## CaZnOS [P63mc]
DFT (PBEsol) results
calculated electronic band gap: 2.74 eV
observed: optical gap 4.5 eV (the peak of the host exciton's band, not its onset, at 10 K, by luminescence excitation spectroscopy, on a powder)

## In2 Mn1 Zr6 [#189]
r2SCAN meta-GGA results
calculated electronic band gap: 0.00 eV

## Ag1 Mg1 Na1 S4 Sn1 [#82]
DFT (PBEsol) results
calculated electronic band gap: 1.33 eV

## Ir1 O6 Rh1 Sr1 [#149]
r2SCAN meta-GGA results
calculated electronic band gap: 0.00 eV

## Cd1 Sn1 Te2 [#156]
HSEsol results
calculated electronic band gap: 0.38 eV

## S1 Se1 Zn2 [#156], under uniaxial strain of +1.5% in the [0001] direction
r2SCAN meta-GGA results
calculated electronic band gap: 2.00 eV

## WRu5Si4 [P4/mmm]
HSE06 hybrid DFT results
calculated electronic band gap: 0.00 eV

## chalcopyrite ZnGeAs$_{2}$, under uniaxial strain of -2% in the [100] direction
evGW0@r2SCAN results
calculated electronic band gap: 1.17 eV
observed: unstrained ZnGeAs2 (chalcopyrite, I-42d): band gap 1.15 eV (300 K)

## Fe1 Ni1 Pt2 [#123]
SCAN results
calculated electronic band gap: 0.00 eV

## Al3 C1 N3 Si1 [#6]
HSE06 hybrid DFT results
calculated electronic band gap: 4.79 eV

## S2 Se4 Si1 Sn2 [#156]
HISS results
calculated electronic band gap: 1.03 eV

## Cu1 Ga1 Mg1 Rh1 [#216], using the MgRhPdGa cell parameters
HSE12s results
calculated electronic band gap: 0.00 eV

## Al1 B1 Ga3 P5 [#160], under uniaxial strain of -2.25% in the [11$\bar{2}$0] direction
r2SCANh results
calculated electronic band gap: 1.50 eV

## Sr2Ga3Al [Cm]
r2SCAN+SOC results
calculated electronic band gap: 0.00 eV

## Ga1 Mg2 N4 P1 [#31]
DD-RSH-CAM results
calculated electronic band gap: 4.97 eV

## Rb2HfCl2I4 [C2/m], +1% uniaxial strain along [100], other dimensions held
HSE06 hybrid DFT results
calculated electronic band gap: 3.37 eV

## Be1 Hg3 S4 [#121]
TASK results
calculated electronic band gap: 1.42 eV

## Hf3TaN [Pm-3m]
r2SCAN meta-GGA results
calculated electronic band gap: 0.00 eV

## Cd4 S1 Se1 Te2 [#156]
DD-r2SCANH results
calculated electronic band gap: 1.29 eV

## Ba2 Ga1 Nb1 O6 [#225], biaxial ε$_{∥}$ = +1.5%, (111) plane
r2SCAN+D3(BJ)-ATM results
calculated electronic band gap: 3.66 eV

## Al1 Ga3 P4 [#160], under uniaxial strain of -2.4% in the [0001] direction
OFR2 results
calculated electronic band gap: 1.44 eV

## Al1 H2 N1 [#8], using the GaNH$_{2}$ cell parameters
RS-DDH results
calculated electronic band gap: 6.77 eV

## Au1 Cu2 P1 S4 [#121]
GW (G0W0@PBE) results
calculated electronic band gap: 1.39 eV

## Ag1 Ni1 V6 [#200]
HSE06 hybrid DFT results
calculated electronic band gap: 0.00 eV